* Sr2CoFeO6 (R-3m, No. 166): r²SCAN volume 11.4 Å³ per atom
* Ca3AsI3 (I4132, No. 214): r2SCAN+rVV10 volume 33.8 Å³ per atom
* ScCoH6 (C2/c, No. 15): r²SCAN volume 6.6 Å³ per atom
* lautite (CuAsS): r²SCAN volume 19.3 Å³ per atom; vs expt.: volume 19.35 Å³/atom (298 K, diffraction)
* AsHBrCl7 (P-1, No. 2): r2SCAN+rVV10 volume 27.7 Å³ per atom
* ZnFe2O4 (P4122): r2SCAN+U volume 10.6 Å³ per atom; vs expt.: ZnFe2O4 (Fd-3m): volume 10.74 Å³/atom (diffraction)
* KCuZnS2 (I-4m2, No. 119): r²SCAN volume 19.9 Å³ per atom
* PdTeCl2 (P-1): r2SCAN+rVV10 volume 24.2 Å³ per atom
* CsCuZnSe2 (I-4m2, No. 119): HSE volume 25.6 Å³ per atom
* Au2TcI6 (C2/m, No. 12): r2SCAN+rVV10 volume 37.9 Å³ per atom
* Pt3Be2Te2 (R-3m, No. 166): rev-vdW-DF2 volume 17.2 Å³ per atom
* RbLaHf2O6 (Pmc21, No. 26): r2SCAN+rVV10 volume 13.8 Å³ per atom
* CsBa2Br5 (I4/mcm, No. 140): r2SCAN+rVV10 volume 36.6 Å³ per atom; vs expt.: CsBa2Br5 (P21/c): volume 37.36 Å³/atom (diffraction)
* ScSI (Pmmn, No. 59): GGA-PBE volume 33.6 Å³ per atom
* Li4Mn2P3 (C2, No. 5): r²SCAN volume 16.2 Å³ per atom
* Sc2NiSi2 (Immm, No. 71): r²SCAN volume 16.1 Å³ per atom
* Mn2Rh5CuSb2 (R3m, No. 160): r²SCAN volume 14.9 Å³ per atom
* BiSCl (Pnma, No. 62): r²SCAN volume 27.2 Å³ per atom; vs expt.: volume 25.79 Å³/atom (diffraction)
* Mn2O3 (C2/c, No. 15): r²SCAN volume 10.2 Å³ per atom; vs expt.: Mn2O3 (Ia-3): volume 10.44 Å³/atom (diffraction)
* TlInP2Se6 (P-1, No. 2): r2SCAN+rVV10 volume 26.6 Å³ per atom; vs expt.: volume 26.06 Å³/atom (175 K, diffraction)
* AgBO2 (P21/c, No. 14): r2SCAN+rVV10 volume 11.2 Å³ per atom
* Hf2SiTe2 (R3m): r2SCAN+rVV10 volume 26.0 Å³ per atom
* RhPt2 (Pnma, No. 62): GGA-PBE volume 15.1 Å³ per atom
* Zr2NiSb3 (P-4m2, No. 115), no spin: r²SCAN volume 21.7 Å³ per atom
* CaSc5Al2 (Amm2): GGA-PBE volume 22.9 Å³ per atom
* LaRhIn5 (P4/mmm, No. 123): r²SCAN volume 24.2 Å³ per atom
* AcHgN (C2/m, No. 12): r2SCAN+rVV10 volume 23.4 Å³ per atom
* D022-ScAl3: r²SCAN volume 17.6 Å³ per atom
* Pd3Sn (Pm-3m, No. 221): BEEF-vdW volume 16.9 Å³ per atom; vs expt.: volume 15.71 Å³/atom (diffraction)
* Gd2SiS (I41/amd, No. 141): r²SCAN volume 24.0 Å³ per atom
* Tl2GeTe5 (P4/mbm, No. 127): r2SCAN+rVV10 volume 32.3 Å³ per atom
* Cs2AgPdBr5 (P4/mmm, No. 123): r2SCAN+rVV10 volume 33.4 Å³ per atom